[PBE] 3C-SiC (F-43m), +1.5% uniaxial strain along [110]: volume per atom = 10.7 A^3/atom [experiment: unstrained SiC (F-43m): volume = 10.35 Å³/atom (diffraction)]